Calculations on InCdScO₄ [R3m] (7.5 GPa) with PBEsol (remark: without LO-TO splitting) yield a highest optical phonon frequency at Γ of 620 1/cm.
With PBE, we obtain for cadmium telluride (remark: without LO-TO splitting) a highest optical phonon frequency at Γ of 131 1/cm. In experiments on it, the highest zone-centre phonon is 141 cm⁻¹ (Raman scattering).
Calculations on ordered Hf₀.₅Zr₀.₅O₂ [Pc] ((010) in-plane biaxial strain of +0.5%) with r²SCAN (remark: without LO-TO splitting) yield a highest optical phonon frequency at Γ of 759 1/cm.
Calculations on 2H-gold with PBE (remark: without LO-TO splitting) yield a highest optical phonon frequency at Γ of 130 1/cm.
Calculations on ordered CdSe₀.₅Te₀.₅ [P3m1] with MACE-MPA-0 (machine-learned potential) (remark: without LO-TO splitting) yield a highest optical phonon frequency at Γ of 153 1/cm.
With PET-OMat-S+D3(BJ) (machine-learned potential), we obtain for MgCd₂SeTe₂ [P3m1] (remark: without LO-TO splitting) a highest optical phonon frequency at Γ of 296 1/cm.
With optB88-vdW, we obtain for C15 Zn₂Zr [Fd3̄m] (7.5 GPa) (remark: without LO-TO splitting) a highest optical phonon frequency at Γ of 257 1/cm.
With SevenNet-l3i5 (machine-learned potential), we obtain for ScAu2 [Fd-3m] (remark: without LO-TO splitting) a highest optical phonon frequency at Γ of 208 1/cm.